Computed values

Formula, Symmetry, System, Theory, Remark, Result, experimental value
Ta4Se3S5, P3m1, on the lattice of Pd4Se3S5, LDA, -, density of states within about 0.4 eV of the Fermi level 0.661 states/eV per atom, -
Al2AgRu2Ti, No. 65, -, r2SCAN, -, "density of states within about 0.2 eV of the Fermi level 0.524 states/eV per atom; Drude plasma energy (mean over directions) 4.287 eV; resistivity times mean free path, ρλ (mean over directions) 12.23 10⁻¹⁶ Ω m²", -
Ga2AlAg3O6, No. 12, uniaxially strained by +1% along [001], PBEsol, -, calculated band gap 0.94 eV, -
Zr2Li4Se3S3, No. 8, -, PET-OMat-S+D3(BJ) (machine-learned potential), -, lowest optical phonon at the zone centre (negative if imaginary) 44.54 cm⁻¹, -
AgHS, Aem2, -0.75% biaxial strain in the (100) plane, evGW0@PBEsol, -, calculated smallest direct gap 3.827 eV, -
NiMg2N2, No. 12, +1.5% (001) biaxial strain, PBEsol, -, "density of states within about 0.2 eV of the Fermi level 0.221 states/eV per atom; energy relative to the unstrained cell 3.977 meV/atom; mean in-plane stress, positive in tension 3.552 GPa", -
Sn3Si6C, No. 44, -, PBEsol, -, transverse speed of sound in a polycrystal 3.152 km/s; elastic Debye temperature 375.9 K, -
Co2RhIr2, No. 63, -, PBEsol+DMFT, -, largest lasting moment of a d shell in the paramagnet 0.561 μB; largest instantaneous moment of a d shell 1.580 μB; mass enhancement of the quasiparticles 1.577, -
2H-silicon carbide, No. 186, +0.8% (11-20) biaxial strain, PBEsol, without LO-TO splitting, top optical phonon 810 cm-1, "unstrained SiC (3-layer polytype, F-43m): highest zone-centre phonon = 795 cm⁻¹ (Raman)"
Zn7Se2Te5, No. 160, -, Stillinger-Weber (force field), -, volume 26.7 Å³/atom, -
tin(II) bromide, No. 12, -, r2SCAN+rVV10, -, volume 31.2 Å³/atom, -
Ru5NiFe2, No. 139, -, PET-OMat-S (machine-learned potential), without LO-TO splitting, top optical phonon 240 cm-1, -
iridium monoboride, No. 129, -, PBEsol, -, phonon-limited resistivity at 300 K 14.8 μΩ cm, -
Mn2BaSb2, No. 139, uniaxially strained by +2% along [100], PBEsol+SOC, not the ground state, net moment 1.42 μB/atom, -
NbRuCuAl, F-43m, -, PBEsol, -, volume 14.2 Å³/atom, -
GaNiW, No. 189, -, AM05, doubtful: it includes the strain energy of another functional's geometry, energy of formation 0.07 eV/atom, -